Crystal; Symmetry; System; Theory; Remark; V/N [Å3/atom]; measured
calcium aluminum hafnium oxide (CaAl2HfO6); Pmma; Pmma-type order, 67% pairs of dissimilar atoms; DFT (PBEsol); -; 10; -
Pb2STe; R-3m; -; DFT (PBE); -; 31; -
cobalt silver aluminum arsenide (Co2Ag2AlAs); P3m1; -; SevenNet-l3i5 (machine-learned potential); -; 16; -
cubic BaTiO3; Pm-3m; -; LAK; -; 13; volume 12.86 Å³/atom (diffraction)
cadmium zinc sulfide (CdZn5S6); R3m; uniaxially strained by +2% along [0001]; Stillinger-Weber (force field); -; 21; -
TiSnTe4; P2/m; -; PBE+D3(BJ); -; 29; -
ruthenium molybdenum phosphide (RuMoP); P-62m; -; MACE-MPA-0 (machine-learned potential); doubtful: it relaxed to a cell whose proportions differ from the given one's by over 8%; 14; -
CaMgMnO4; Fmm2; -; SevenNet-l3i5 (machine-learned potential); -; 11; -